First-principles data

With PET-OMat-S (machine-learned potential), we obtain for WMo [Ama2] a mean atomic volume of 16 A^3/atom. Calculations on LaScBr4Cl2 [Pm] (-1.5% [001] uniaxial strain) with r2SCAN meta-GGA (remark: doubtful: the cell may not be fully relaxed) yield a mean atomic volume of 31 A^3/atom. Calculations on LiPd2Ga [Fm-3m] (keeping the LiPd2Sn lattice) with r2SCAN meta-GGA yield a lowest optical phonon frequency at Γ (imaginary shown as negative) of 79.42 cm-1. With non-SCC DFTB (tight binding), we obtain for willemite-II Si3N4 a mean atomic volume of 10 A^3/atom. Experiment gives Si3N4 (P63/m) a volume of 10.42 Å³/atom (diffraction). Calculations on Hf3Ti3C4 [P3m1] (at 8 GPa) with WC yield a DOS near EF (about ±0.2 eV) of 0.413 states/eV per atom. Calculations on 39R-SiC [R3m] (+2.25% uniaxial strain along [0001]) with DFT (PBEsol) yield a lattice parameter a of 3.075 Å, a cell parameter along the c axis of 100.4 Å, a density of 3.157 g cm⁻³, an average nearest-neighbor distance of 1.892 Å, a shortest bond length from Si to its first coordination sphere of 1.891 Å and a distance from Si to its farthest first-shell neighbor of 1.926 Å. Measurements on unstrained SiC (33R, R3m) find a = 3.073, c = 82.94 Å (hexagonal axes). Measurements on unstrained SiC (trigonal) find a density of 3217 kg/m³ (293 K). Calculations on Pd6Ge2Si [P-6] with DFT (PBE) yield a density of 9.866 g cm⁻³ and an average nearest-neighbor distance of 2.504 Å. With DFT-LDA, we obtain for Al4Te2SeS [P3m1] a lowest optical phonon frequency at Γ (imaginary shown as negative) of 21.60 cm-1. With DFT (PBEsol), we obtain for KLaHf2O6 [I-42m] (+1.5% uniaxial strain along [001]) a lattice parameter a of 5.663 Å, a cell parameter along the c axis of 8.447 Å, a density of 7.734 g cm⁻³, an average nearest-neighbor distance of 2.185 Å, a shortest bond length from K to its first coordination sphere of 2.772 Å and a distance from K to its farthest first-shell neighbor of 3.532 Å. Calculations on wurtzite BN (+3% [11-20] uniaxial strain) with PET-OMAD-S (machine-learned potential) yield a mean atomic volume of 6 A^3/atom. In experiments on unstrained BN (F-43m), the volume is 5.91 Å³/atom (diffraction). Calculations on a two-dimensional structure of GeBiSbS4 (both in-plane lattice constants changed by +0.5%) with DFT-LDA (remark: doubtful) yield an ionization potential of 5.8 eV. With rev-vdW-DF2, we obtain for HgCdSe2 [P3m1] a lowest optical phonon frequency at Γ (imaginary shown as negative) of 23.86 cm-1. Calculations on Cd2HgTe3 [P3m1] with PET-OMat-S+D3(BJ) (machine-learned potential) yield an arithmetic mean of the Voigt and Reuss shear moduli of 10.63 GPa, an isotropic Young's modulus in the Voigt–Reuss–Hill (VRH) scheme of 29.22 GPa, a stiffness matrix element C11 of 57.61 GPa, a stiffness matrix element C12 of 31.31 GPa, a stiffness matrix element C13 of 27.47 GPa and a stiffness matrix element C33 of 60.68 GPa. Calculations on Ruddlesden–Popper Ba3Sn2O7 with rigid-ion Morse (force field) yield an arithmetic mean of the Voigt and Reuss shear moduli of 58.53 GPa, an isotropic Young's modulus in the Voigt–Reuss–Hill (VRH) scheme of 150.6 GPa, a stiffness matrix element C11 of 216.0 GPa, a stiffness matrix element C12 of 73.08 GPa, a stiffness matrix element C13 of 68.53 GPa and a stiffness matrix element C33 of 204.6 GPa. With DFT-LDA, we obtain for In6GeS [P-6m2] a DOS near EF (about ±0.2 eV) of 0.399 states/eV per atom. With DFT (PBEsol), we obtain for MgZn3O4 [Amm2] (-0.8% [010] uniaxial strain) a mean atomic volume of 12 A^3/atom. Calculations on SnSi4Ge5 [Imm2] ((001) biaxial strain, ε = +1%) with PET-OMAD-S (machine-learned potential) yield a strain energy Es of 1.501 meV atom⁻¹ and a ⟨σ∥⟩ (tension positive) of 1.048 GPa. Calculations on WNb2CN2 [C2] with DFT (PBEsol) (remark: doubtful) yield an unscreened plasma energy averaged over polarisation directions of 1.858 eV. With DFT (PBEsol), we obtain for MoC [P63/mmc] a formation energy of -0.1 eV atom⁻¹. When MoC (phase not stated) is measured, the formation enthalpy is -2 kcal/mol (298 K). With r2SCAN meta-GGA, we obtain for Hg4SSe2Te [P3m1] (remark: without LO-TO splitting) a highest optical phonon frequency at Γ of 241 cm-1. Calculations on HfZrTiGeO8 [I-4] (+3% biaxial strain in the (001) plane) with HSE06 hybrid DFT yield a calculated band-gap energy of 4.6 eV. With PBE+D3(BJ), we obtain for NbW3S7Se [P3m1] (+1% [1-100] uniaxial strain) a lattice parameter a of 3.225 Å, a cell parameter along the c axis of 24.20 Å, a density of 7.263 g cm⁻³, an average nearest-neighbor distance of 2.432 Å, a shortest bond length from S to its first coordination sphere of 2.408 Å and a distance from S to its farthest first-shell neighbor of 2.451 Å. Calculations on TlTaO4 [Cmc21] with DFT (PBE) yield a distance from Tl to its farthest first-shell neighbor of 2.507 Å. With HSE06+D3(BJ)-ATM, we obtain for Y2ScAlN4 [R-3m] a calculated band-gap energy of 1.3 eV. Calculations on NaSbP2 [Fd-3m] with SevenNet-l3i5 (machine-learned potential) yield an arithmetic mean of the Voigt and Reuss shear moduli of 12.09 GPa, an isotropic Young's modulus in the Voigt–Reuss–Hill (VRH) scheme of 34.33 GPa, a stiffness matrix element C11 of 84.29 GPa, a stiffness matrix element C12 of 64.54 GPa and a stiffness matrix element C44 of 13.84 GPa. Calculations on LaOBiTe2 [P4/nmm] with PBE+D3(BJ) (remark: doubtful) yield a CBM effective mass of 0.17 m_e. Calculations on AgLi3O8 [Amm2] with revPBE+D3(BJ) yield a DOS near EF (about ±0.4 eV) of 0.346 states/eV per atom. With MACE-MPA-0 (machine-learned potential), we obtain for Ba2HfZrO6 [P4/mmm] a stiffness matrix element C44 of 82.81 GPa, a Poisson's ratio (Hill) of 0.254, a polycrystalline P-wave velocity of 6.265 km/s, a transverse wave speed cT in a polycrystalline solid of 3.599 km/s and a θD^el of 481.0 K. With DFT (PBEsol), we obtain for rutile-type IrO2 ((001) biaxial strain, ε = -1.5%) a lowest optical phonon frequency at Γ (imaginary shown as negative) of 159.4 cm-1. With DFT (PBE), we obtain for Zr3N2O3 [Cmcm] ((001) biaxial strain, ε = +1.2%) a distance from O to its farthest first-shell neighbor of 2.338 Å and an ε⊥ (normal to the (001) plane) of -0.786 %. With DFT (PBE), we obtain for CoAl [P-6m2] a c-axis unscreened plasma energy of 8.254 eV, an orientation-averaged ρλ product of 7.938 10⁻¹⁶ Ω m², a basal-plane ρλ of 11.33 10⁻¹⁶ Ω m² and a ρλ along the c-axis of 4.967 10⁻¹⁶ Ω m². With DFT (PBE), we obtain for Ca3SiGe5 [R3] (-1.6% biaxial strain in the (0001) plane) a lattice parameter a of 6.872 Å, a cell parameter along the c axis of 15.17 Å, a density of 4.107 g cm⁻³, an average nearest-neighbor distance of 2.672 Å, a shortest bond length from Ge to its first coordination sphere of 2.465 Å and a distance from Ge to its farthest first-shell neighbor of 2.543 Å.